First-principles data

## Nb4Ta3Ti4 (C2/m, no. 12)
r²SCAN results
computed band gap Eg: 0.00 eV

## Na2LuCO7P (P21/m, no. 11)
r²SCAN results
mean atomic volume: 13.5 Å^3/atom

## GaFe3Si2 (P6/mmm, no. 191)
r²SCAN results
minimum Fe–Si interatomic distance: 2.40 Å
minimum Fe–Ga interatomic distance: 2.46 Å

## Pt8Ca2P (Amm2, no. 38)
r²SCAN results
imaginary part of the dielectric constant due to interband transitions at 0.5 eV: 83
imaginary part of the dielectric constant due to interband transitions at 0.75 eV: 52
imaginary part of the dielectric constant due to interband transitions at 1 eV: 46
imaginary part of the dielectric constant due to interband transitions at 1.25 eV: 38
imaginary part of the dielectric constant due to interband transitions at 1.5 eV: 32
imaginary part of the dielectric constant due to interband transitions at 2 eV: 23

## Al9ZnSc2 (P4/mmm, no. 123)
r²SCAN results
Sc 3d partial density of states at the Fermi level per eV per Sc atom: 0.62
Zn 3d partial density of states at the Fermi level per eV per Zn atom: 0.031
Al 3p partial density of states at the Fermi level per eV per Al atom: 0.25

## C4H7O3N (Pc, no. 7)
r²SCAN+rVV10 results
mean atomic volume: 8.9 Å^3/atom
lab value: volume 9.25 Å³/atom (120 K, diffraction)

## Ag3AsF8 (C222, no. 21)
r²SCAN+rVV10 results
⟨q_Bader⟩(Ag): 0.75 e
⟨q_Bader⟩(As): 3.25 e
⟨q_Bader⟩(F): -0.69 e

## vanadium dioxyfluoride (P1, no. 1)
r²SCAN results
formation enthalpy: -2.61 eV atom⁻¹

## Sc6TeO12 (R-3, no. 148)
r²SCAN results
ratio of bulk to shear moduli (K/G): 2.10
longitudinal sound velocity: 8.02 km s⁻¹
vt: 4.33 km s⁻¹
vm: 4.83 km s⁻¹
Debye temperature: 640 K
glass limit of κ_lat: 1.8 W m⁻¹ K⁻¹

## Al3Pt2La (C2/m, no. 12)
r²SCAN results
volume-normalized absorption cross section of a small nanosphere in water (400–700 nm): 23 μm²/μm³
volume-normalized absorption cross section of a small nanosphere in water (700–1350 nm): 4.9 μm²/μm³

## MnFeTi2O6 (P1)
r²SCAN+U results
ratio of bulk to shear moduli (K/G): 2.60
longitudinal sound velocity: 7.63 km s⁻¹
vt: 3.85 km s⁻¹
vm: 4.31 km s⁻¹
Debye temperature: 581 K
glass limit of κ_lat: 1.7 W m⁻¹ K⁻¹

## BaTiS3 (Cc)
r²SCAN results
⟨V_Bader⟩(Ba): 26.6 Å³
⟨V_Bader⟩(Ti): 8.8 Å³
⟨V_Bader⟩(S): 27.7 Å³

## Mg8Ag2Al (Imm2)
r²SCAN results
⟨V_Bader⟩(Mg): 8.8 Å³
⟨V_Bader⟩(Ag): 51.7 Å³
⟨V_Bader⟩(Al): 52.6 Å³

## Ta2CrBa3O9 (C2/m, no. 12)
HSE06 results
magnitude of the largest Cr magnetic moment within atomic spheres: 3.11 μB

## FeCdBiO4 (Cmcm, no. 63)
r²SCAN+U results
mean atomic volume: 14.8 Å^3/atom

## CrAlF6 (P-31c, no. 163)
HSE06 results
magnitude of the largest Cr magnetic moment within atomic spheres: 2.44 μB

## Pt8Ba2P (Amm2, no. 38)
r²SCAN results
CIELAB lightness: 80
colour parameter a*: 0.00
CIELAB b*: 4
chroma in the CIE L*a*b* colour space: 4

## Ge3As2Te6 (R-3m, no. 166)
r²SCAN+rVV10 results
ΔE_hull: 33 meV/atom
cohesive energy: 3.04 eV atom⁻¹
D_calc: 6.31 g/cm3
formation energy E_f calculated with spin–orbit coupling (SOC): -0.002 eV atom⁻¹
lab value: density 6.29 g/cm³ (trigonal, X-ray density)

## Ra2ScAmO6 (Fm-3m)
r²SCAN results
O 2p orbital occupancy per atom: 4.9
occupied O 2p band center relative to the valence band maximum: -2.15 eV

## Bi2Rb2CsBr9 (P-3m1, no. 164)
r²SCAN shifted to the HSE06 gap + spin-orbit coupling results
n∞: 2.12
high-frequency dielectric constant: 4.49
real part of the complex refractive index at 589 nm: 2.37
Δn(λ → ∞): 0.012
optical birefringence at 589 nm: 0.032
photon energy at which the direct absorption coefficient reaches 1 μm⁻¹: 2.39 eV

## Ga2Zr5Sb (I4/mcm, no. 140)
r²SCAN results
imaginary part of the dielectric constant due to interband transitions at 3 eV: 12
imaginary part of the dielectric constant due to interband transitions at 5 eV: 9.4

## Pt7YP2 (I4/mmm, no. 139)
r²SCAN results
reflectance at a wavelength of 450 nm: 53 %
reflectance at a wavelength of 550 nm: 53 %
reflectance at a wavelength of 633 nm: 53 %
reflectance at a wavelength of 650 nm: 53 %

## Rh2CoScB (P4/mmm, no. 123)
r²SCAN results
B 2p orbital occupancy per atom: 2.6
occupied B 2p band center relative to the Fermi level: -4.79 eV

## La2Pd3CuZn4 (P-4m2)
r²SCAN results
⟨V_Bader⟩(La): 22.4 Å³
⟨V_Bader⟩(Pd): 22.5 Å³
⟨V_Bader⟩(Cu): 16.6 Å³
⟨V_Bader⟩(Zn): 15.6 Å³

## CrCmO4Cl (C2/m)
r²SCAN results
⟨V_Bader⟩(Cr): 7.2 Å³
average QTAIM atomic volume of Cm: 17.0 Å³
⟨V_Bader⟩(Cl): 29.8 Å³
⟨V_Bader⟩(O): 15.8 Å³

## AuCuSb (F-43m, no. 216)
r²SCAN results
Cu 3d partial density of states at the Fermi level per eV per Cu atom: 0.12
Au 5d partial density of states at the Fermi level per eV per Au atom: 0.12
Sb 5s partial density of states at the Fermi level per eV per Sb atom: 0.038
Sb 5p partial density of states at the Fermi level per eV per Sb atom: 0.57

## Bi12InPt4 (Im-3, no. 204)
r²SCAN+rVV10 results
N(EF) including spin-orbit coupling: 0.50 per eV per atom

## ordered TcSe0.5S1.5 (P-1, no. 2)
r²SCAN+rVV10 results
minimum Tc–S interatomic distance: 2.28 Å
minimum Tc–Se interatomic distance: 2.57 Å

## GaCu3La2 (Pmm2, no. 25)
r²SCAN results
mean atomic volume: 21.4 Å^3/atom

## ZrMn2LiSe6 (P-3m1, no. 164)
r²SCAN+rVV10 results
Mn 3d orbital occupancy per atom: 5.3
occupied Mn 3d band center relative to the Fermi level: -3.68 eV
Zr 4d orbital occupancy per atom: 2.7
Se 4p orbital occupancy per atom: 4.6
occupied Se 4p band center relative to the Fermi level: -3.06 eV

## hexagonal GaYO3 (P63cm, no. 185)
GW (G0W0 from r²SCAN) results
computed band gap Eg: 5.36 eV

## SnCoY3 (P21/m, no. 11)
r²SCAN results
Co-site Vzz: -0.55 ×10²¹ V/m²
electric field gradient asymmetry η at the cobalt nucleus: 0.60
unsigned quadrupole coupling constant (QCC) of Co: 5.57 MHz
highest NQR transition frequency for Co: 1.15 MHz
Sn-site Vzz: -2.64 ×10²¹ V/m²
electric field gradient asymmetry η at the tin nucleus: 0.89